Simulation summary

| formula | space group | case | functional | computed band gap [eV] | measured |
|---|---|---|---|---|---|
| silver niobium oxide (AgNbO3) | R3c | - | HSE06@PBE | 4.06 | AgNbO3 (Pbcm): band gap 2.8 eV (polycrystal, UV-vis absorption) |
| Hf2WSiO8 | Pm | - | DFT (PBE) | 0.00 | - |
| HfSSe | P3m1 | +3% (0001) biaxial strain, out-of-plane dimension fixed | DFT (r2SCAN) | 1.11 | - |
| VTiNbO6 | Cm | - | DFT (r2SCAN) | 0.52 | - |
| 4H-SiC | P63mc | -4.5% biaxial strain in the (0001) plane | DFT (PBEsol) | 1.63 | unstrained SiC (4H polytype, P63mc): band gap 3.26 eV |
| trilayer nickelate La438 | - | (001) biaxial strain, ε = +1% | revPBE | 0.00 | - |
| cubic germanium monotelluride | Fm-3m | - | DFT (PBEsol) | 0.19 | GeTe (R3m): optical gap 0.8 eV (crystalline, approximate absorption edge, probably Burstein-shifted above the true gap) |
| Zn6WO8 | Fm-3m | 8 GPa | r²SCAN+rVV10 | 0.00 | - |